According to DFT (PBEsol), arsenopyrite-type rhodium diphosphide has a theoretical energy gap of 0.00 eV. When it is measured, the band gap is 1.0 eV (298 K, one-figure value compiled from Landolt-Börnstein).
According to DFT-LDA, monoclinic zirconia in P21/c has a theoretical energy gap of 3.54 eV. Experimentally, it has a band gap of 5.5 eV.
According to r2SCAN+rVV10, CdHg3S5Zn in Imm2 (at 2 GPa) has a theoretical energy gap of 0.54 eV.
According to HISS+SOC, chalcopyrite copper gallium sulfide in I-42d (-3% uniaxial strain along [110], other dimensions held) has a theoretical energy gap of 3.01 eV. When unstrained CuGaS2 (I-42d) is measured, the band gap is 2.4 eV.